{"formula": "cubic perovskite BaGeO3", "sg": "Pm-3m", "case": "at 8 GPa", "xc": "MACE-MPA-0 (machine-learned potential)", "average volume per atom [Å³ per atom]": 12.0}
{"formula": "ZrTi3O8", "sg": "P2/m", "xc": "SevenNet-l3i5+D3(BJ) (machine-learned potential)", "average volume per atom [Å³ per atom]": 11.2}
{"formula": "Zn2STe", "sg": "P-4m2", "case": "-2.25% (110) biaxial strain", "xc": "rev-vdW-DF2", "average volume per atom [Å³ per atom]": 24.1}
{"formula": "Ga8As5Sb3", "sg": "Cm", "xc": "PET-OMAD-S (machine-learned potential)", "average volume per atom [Å³ per atom]": 24.8}
{"formula": "ZnTe", "sg": "P63mc", "case": "+0.75% [11-20] uniaxial strain", "xc": "MACE-MPA-0 (machine-learned potential)", "average volume per atom [Å³ per atom]": 30.0, "experiment": "unstrained ZnTe (F-43m): volume = 28.08 Å³/atom (diffraction)"}
{"formula": "GeSi5", "sg": "P3m1", "case": "-1% [0001] uniaxial strain", "xc": "GGA-PBE", "average volume per atom [Å³ per atom]": 20.8}
{"formula": "Li2AuBi", "sg": "F-43m", "case": "at 5 GPa", "xc": "GGA-PBEsol", "average volume per atom [Å³ per atom]": 17.4, "experiment": "Li2AuBi (F-43m) at ambient pressure: volume = 18.38 Å³/atom (diffraction)"}
{"formula": "Hf2WC3", "sg": "I4/mmm", "xc": "GGA-PBE", "average volume per atom [Å³ per atom]": 11.8}